Calculated properties

GaBa in Cmcm | PBEsol | V/N 33 A^3/atom
Cu2LiSbS4 in I-4 | HSE06 | V/N 20 A^3/atom
orthorhombic divanadium pentoxide in Pmmn | MACE-MPA-0 (machine-learned potential) (remark: doubtful: it relaxed to a cell whose proportions differ from the given one's by over 8%) | V/N 14 A^3/atom; vs measured: volume = 12.91 Å³/atom (diffraction)
NiCu2Ir2 in R-3m | PBEsol | V/N 13 A^3/atom
Zn2V in P6/mmm | PBEsol (remark: not the ground state; doubtful) | V/N 13 A^3/atom
AlAs (aluminium arsenide) | PBEsol | V/N 23 A^3/atom; vs measured: volume = 22.67 Å³/atom (diffraction)
Al4Zn3Ca in P4/mmm | LDA | V/N 18 A^3/atom
V3RuN in Pm-3m | HSE12s | V/N 11 A^3/atom
AlBNP in Pmm2 | LDA | V/N 11 A^3/atom
ordered CdS0.6Se0.4 in I-4m2, uniaxial strain ∥ [001]: +1% | SevenNet-l3i5 (machine-learned potential) | V/N 28 A^3/atom
CrVZr2Ge2 in Immm | r2SCAN+rVV10 (remark: doubtful: the cells may be in different spin or electronic states, so their differences needn't come from the stated change) | V/N 17 A^3/atom
RbIO3 (rubidium iodate) in R3m | PET-OMAD-S (machine-learned potential) | V/N 18 A^3/atom; vs measured: RbIO3 (Pm-3m): volume = 18.47 Å³/atom (diffraction)
Nb2Mo2CN2 in Imm2 | HSE06 | V/N 11 A^3/atom
MoTiS3Se in P3m1, uniaxial strain ∥ [11-20]: +0.75% | r2SCAN+D3(BJ) | V/N 19 A^3/atom
Mg2OS in Cm | PBEsol | V/N 16 A^3/atom
ordered MgBiAs0.5P0.5 in C2 | PBEsol | V/N 26 A^3/atom